* HfTaC$_{2}$ in P4/mmm, #123: PET-OMAD-S (machine-learned potential) formation energy -0.89 eV per atom
* Cu$_{2}$CdCl$_{4}$ in P$\bar{4}$2m, #111: MS-B86bl theoretical band gap 0.97 eV
* CsGaPH in P3m1, #156: r2SCAN theoretical band gap 1.80 eV
* MnGaGe in P4/nmm: PBEsol+SOC net magnetic moment 0.74 μB per atom [lab value: net moment 0.553 μB/atom (at 4.2 K, from the saturation magnetisation)]